Rb$_{3}$K$_{2}$LiBi$_{2}$ (space group R-3m, rhombohedral) was studied in mBEEF, where its atomic volume equals 42.4 Å^3/atom.
Within DFT (PBEsol), Rh substituting for Ru in NaLa2RuO6 (space group P21/c) (1 in 4) (remark: not the ground state; doubtful) is found to have a total magnetization of the cell of 7 μ_B and a maximum spin magnetic moment on a single atom of 1.539 μ_B.
A Va$_{\mathrm{O}}^{0}$ center (next to 1 Ta and 1 Ti) in Sr$_{4}$TaTi$_{3}$O$_{12}$ (space group Im-3m, cubic) (40-site supercell) was studied in r2SCAN meta-GGA, where its avg. 1NN radial relaxation around the defect (+ outward, − inward) equals -0.040 Å and its largest displacement magnitude among host-lattice atoms equals 0.058 Å.
Within HSE06 hybrid DFT, the (001) face of ScBiO$_{4}$ (space group P2/c, monoclinic) (10.6 Å slab) is found to have a calculated min. direct gap of 2.221 eV.
Within DFT (PBEsol), the (110) face of Fe$_{3}$CoPtNi (space group P4mm, tetragonal) (7.5 Å slab) is found to have a ⟨d$_{NN}$⟩ of 2.414 Å, an extent of the slab's atomic coordinates along the surface normal of 5.802 Å and a shortest interatomic distance of 2.305 Å.
Within HSE06 hybrid DFT, a Rh$_{\mathrm{Si}}$ center in ε-FeSi-type NiSi (1-in-16 replacement) is found to have a substitutional energy of -2.32 eV.
Experiment gives Ba2BiNbO6 (double perovskite, R-3) a band gap of 2.8 eV (film, 300 K, UV-vis-NIR absorption). Within HISS, the (010) face of Ba$_{2}$BiNbO$_{6}$ (space group C2/m, monoclinic) (9.0 Å slab) is found to have a calculated energy band gap of 1.96 eV.
An Au$_{\mathrm{Ag}}$ center (next to 8 Ag and 4 Cu) in Ag$_{4}$Cu (space group I4/mmm, tetragonal) (1-in-20 replacement) was studied in r²SCAN+SOC, where its density of electronic states g(E) within roughly 0.4 eV on either side of the Fermi level equals 0.252 states/eV per atom.
Within r2SCAN meta-GGA, the (110) face of Cs$_{2}$TcBr$_{6}$ (space group Fm-3m, cubic) (14.8 Å slab) is found to have a surface energy σ of 0.13 J/m2.
An In$_{\mathrm{Zr}}$ center in ZrSi$_{2}$ (space group C2/c, monoclinic) (1-in-10 replacement) was studied in DFT-LDA, where its density of electronic states g(E) within roughly 0.4 eV on either side of the Fermi level equals 0.299 states/eV per atom.
Within r²SCAN+D3(BJ)-ATM+SOC, Sr substituting for K in Rb3KAg2Sb2 (space group Pm) (1 in 4) (remark: doubtful: it includes the strain energy of another functional's geometry) is found to have a substitutional energy of 0.26 eV.
The (10-10) surface of Mg2SeTe (space group R-3m) (10.4 Å film) was studied in r2SCAN meta-GGA, where its EA equals 3.68 eV.
Within vdW-DF2, the (010) face of MgHf$_{5}$N$_{6}$ (space group C2/m, monoclinic) (4.7 Å slab) (remark: doubtful: it includes the strain energy of another functional's geometry) is found to have a surface energy σ of 2.84 J/m2.
Within SOGGA, the (010) face of Hf$_{2}$ZrIn$_{3}$ (space group Cmmm, orthorhombic) (6.6 Å slab) is found to have a calculated energy band gap of 0.00 eV.
Experiment gives undoped LiO (P63/mmc) an optical gap of 3.0 eV (powder, 295 K, UV/Vis diffuse reflectance). A Va$_{\mathrm{O}}^{0}$ center in LiO (space group P4$_{2}$/mnm, tetragonal) (32-site supercell) was studied in PBEsol0, where its calculated max. energy gap near E$_{F}$ equals 5.904 eV and its calculated E$_{LUMO}$ − E$_{HOMO}$ equals 5.904 eV.
An Ag$_{\mathrm{Ir}}$ center in Ca$_{4}$IrO$_{6}$ (space group R-3c, rhombohedral) (1-in-4 replacement) was studied in DFT (PBEsol) (remark: doubtful: the cell isn't fully relaxed), where its calculated max. energy gap near E$_{F}$ equals 2.699 eV and its calculated E$_{LUMO}$ − E$_{HOMO}$ equals 0.000 eV.
Mg$_{2}$GeSiAs$_{4}$ (space group I-4, tetragonal) was studied in DFT (PBEsol), where its atomic volume equals 24.0 Å^3/atom.
As measured, TeO3 (R-3c) has a band gap of 3.25 eV (VF3-type rhombohedral (phase I, beta-TeO3), powder). Within B3PW91, TeO3 (space group R-3c) is found to have a calculated max. energy gap near E$_{F}$ of 3.131 eV and a calculated E$_{LUMO}$ − E$_{HOMO}$ of 3.131 eV.
An As$_{\mathrm{In}}$ center in φ-AgIn$_{2}$ (1-in-16 replacement) was studied in rev-vdW-DF2 (remark: doubtful: it includes the strain energy of another functional's geometry), where its substitutional energy equals 0.29 eV.
MgHg$_{2}$SSe$_{2}$ (space group Cmc2$_{1}$, orthorhombic) was studied in HLE16, where its calculated energy band gap equals 1.39 eV.
Within r²SCAN+rVV10, Mn$_{6}$Ge$_{2}$P (space group P-62m, hexagonal) is found to have a magnetization M of 1.98 μB/atom.
Within r2SCAN meta-GGA, the (001) face of Zr$_{2}$In (space group C2/m, monoclinic) (20.7 Å slab) is found to have a surface energy σ of 1.53 J/m2.
Within DFT (PBEsol), V9Te2Se6 (space group P1) is found to have a ρ of 6.866 g/cm^3, a ⟨d$_{NN}$⟩ of 2.480 Å, a lattice parameter a of 6.712 Å, a b-axis lattice constant of 6.734 Å, a lattice constant c of 6.791 Å and an average distance between Se and its 5 nearest neighbours of 2.496 Å.
IrPt2AgO6 (space group R3) was studied in MS1, where its atomic volume equals 11.9 Å^3/atom.